We ran LDA on rhombohedral lithium tantalum oxide (Li7TaO6) (R3) (-0.5% biaxial strain in the (10-10) plane) (remark: doubtful: the differences between the cells may be largely numerical noise or rounding) and found that its electron effective mass is 2.27 m_e.
When rhombohedral silver bismuth telluride (AgBiTe2) (R3m) is calculated with HSE06 (remark: doubtful: it includes the strain energy of another functional's geometry), the ΔHf is -0.07 eV per atom.
We ran PBEsol on orthorhombic intermetallic Ti4PtNiAl6 (Imm2) and found that its mean density of states in a window of roughly ±0.4 eV centred on EF is 0.708 states/eV per atom.
We ran HSE06 on tetragonal intermetallic MnRu2In3 (P4/mmm) and found that its magnetic moment per atom is 0.64 μB/atom.
We ran r2SCAN on orthorhombic intermetallic Sr3Ca3Zn2 (Pmma) and found that its cell length a is 5.468 angstrom, its b lattice parameter is 10.08 angstrom, its c-axis length is 10.92 angstrom, its density ρ is 2.834 g/cm3 and its avg. NN distance rNN is 3.348 angstrom.
We ran optB88-vdW on orthorhombic intermetallic NiCuAl (Imma) (at 4.5 GPa) and found that its mean density of states in a window of roughly ±0.2 eV centred on EF is 0.490 states/eV per atom.
We ran r²SCANh on Ga4PAsSb2 (I-42m) (on the lattice of In4PAsSb2) and found that its computed bandgap energy is 0.00 eV.
When cubic rubidium magnesium cadmium fluoride (Rb2MgCdF6) (Fm-3m) (-2% biaxial strain in the (001) plane) is calculated with r2SCAN, the computed minimum direct band gap is 6.063 eV.
As measured, C4H12CuN2O4 (P21/c) at ambient pressure has a volume of 8.71 Å³/atom (295 K, diffraction). When monoclinic C4H12CuN2O4 (P2_1/c) (at 0.5 GPa) is calculated with r²SCAN+D3(BJ), the V/N is 7.9 Å³/atom.
We ran LDA on Sn2SSeTe2 (C2) (C2 order with 100% unlike pairs) and found that its computed bandgap energy is 0.47 eV.
We ran r2SCAN on SnGe3S2TeSe (Cm) (at 1 GPa) (remark: doubtful: the gap is so narrow that the bands may be crossed or inverted) and found that its computed minimum direct band gap is 0.172 eV.
We ran r2SCAN on CdMg4SeTe4 (Imm2) and found that its V/N is 32.6 Å³/atom.
We ran rev-vdW-DF2 on rhombohedral Sc4 Se3 Te3 (R-3m) (+0.75% biaxial strain in the (0001) plane) and found that its V/N is 26.9 Å³/atom.
We ran HSEsol on HfW2O8 (P-3m1) and found that its computed bandgap energy is 5.01 eV.
When monoclinic Hf2 S4 Se2 Ta1 (Cm) is calculated with rev-vdW-DF2, the density ρ is 6.971 g/cm3, the avg. NN distance rNN is 2.530 angstrom, the cell length a is 18.49 angstrom, the b lattice parameter is 3.550 angstrom, the c-axis length is 5.980 angstrom and the conventional-cell β is 90.04 °.
In experiments on C10H12N2 (P21/c) at ambient pressure, the volume is 9.28 Å³/atom (298 K, diffraction). When monoclinic C10H12N2 (P2_1/c) (at 1 GPa) is calculated with rVV10, the V/N is 8.0 Å³/atom.
When monoclinic barium hafnium selenide (Ba2HfSe4) (P2_1/m) (+3.38% shear strain between [100] and [010]) is calculated with HSE06 (remark: doubtful), the hole eff. mass (directional harmonic avg.) is 1.419 m_e.
We ran EAM (force field) on AuCu2Ag (I-4m2) and found that its wavenumber of the lowest-lying optical phonon at the Brillouin zone centre (negative if imaginary) is 112.9 1/cm.
We ran r2SCAN on Hf3InN2 (P63/mmc) (at 16 GPa) (remark: doubtful) and found that its V/N is 13.8 Å³/atom.
When WMo3S4Te4 (P-6m2) (+2.25% shear strain between [11-20] and [1-100]) is calculated with r²SCAN+D3(BJ), the avg. NN distance rNN is 2.558 angstrom, the minimum first-shell distance around Mo is 2.430 angstrom and the first-shell Mo bond distance (max.) is 2.697 angstrom.
We ran r2SCAN on Ti8Ge (I4/mmm) (on the lattice of Ti8Sn) and found that its avg. NN distance rNN is 2.888 angstrom and its average nearest-neighbor distance at the 12-coordinate Ge site is 2.913 angstrom.
We ran HSE06+D3(BJ) on trigonal Pt5 S1 Se4 Te5 (P3m1) (+1% biaxial strain in the (0001) plane) and found that its mean density of states in a window of roughly ±0.4 eV centred on EF is 0.307 states/eV per atom.
We ran PBEsol on tetragonal intermetallic MoRuFe2 (P4/mmm) (remark: not the ground state) and found that its magnetic moment per atom is 0.34 μB/atom.
We ran r²SCAN+rVV10 on monoclinic Se3 Si1 (P2_1/m) and found that its average nearest-neighbor distance at the 6-coordinate Si site is 2.560 angstrom.
We ran r2SCAN on orthorhombic Ge4 Hf1 Nb4 Ti2 Zr1 (Amm2) (+2% uniaxial strain along [100]) and found that its cell length a is 5.497 angstrom, its b lattice parameter is 5.393 angstrom, its c-axis length is 14.54 angstrom, its density ρ is 7.919 g/cm3, its avg. NN distance rNN is 2.702 angstrom and its minimum first-shell distance around Ge is 2.688 angstrom.
We ran optPBE-vdW on monoclinic intermetallic Co2Ag2CuRu (C2/m) (remark: doubtful: it includes the strain energy of another functional's geometry) and found that its ΔHf is 0.42 eV per atom.
In experiments on Cu (Fm-3m), the C44 is 75.4 GPa (cubic, single crystal, 298 K), the Poisson's ratio is 0.34 (fcc, 293 K), the longitudinal speed of sound is 4759 m/s (annealed), the transverse speed of sound is 2260 m/s (mean value) and the Debye temperature is 315 K (3-layer polytype, calorimetric, fitted where Cm = half of 3R). When cubic Cu (Fm-3m) is calculated with BEEF-vdW, the elastic stiffness c44 is 72.64 GPa, the νH is 0.331, the polycrystalline longitudinal sound velocity is 4.628 km/s, the vt (polycrystal) is 2.327 km/s and the Debye temperature from elastic wave velocities is 336.8 K.
When tetragonal intermetallic NbW4 (I4/m) is calculated with PET-OMat-S (machine-learned potential) (remark: without LO-TO splitting), the highest optical phonon frequency at Γ is 251 1/cm.
We ran BEEF-vdW on tetragonal lanthanum manganese germanide (LaMnGe) (P4/nmm) (+1% uniaxial strain along [001]) and found that its magnetic moment per atom is 0.63 μB/atom.
We ran PBEsol on tetragonal intermetallic FeCuGa2 (P4/mmm) (+2.4% uniaxial strain along [001]) and found that its cell length a is 3.900 angstrom, its c-axis length is 3.287 angstrom, its density ρ is 8.594 g/cm3, its avg. NN distance rNN is 2.551 angstrom, its minimum first-shell distance around Fe is 2.551 angstrom and its first-shell Fe bond distance (max.) is 2.758 angstrom.
When orthorhombic zirconium nickel germanide (ZrNiGe) (Pnma) (-1% uniaxial strain along [010]) is calculated with PBEsol, the V/N is 15.2 Å³/atom.
We ran rVV10 on C18H10Cl2 (P-1) (at 3 GPa) (remark: doubtful) and found that its electron effective mass is 4.62 m_e.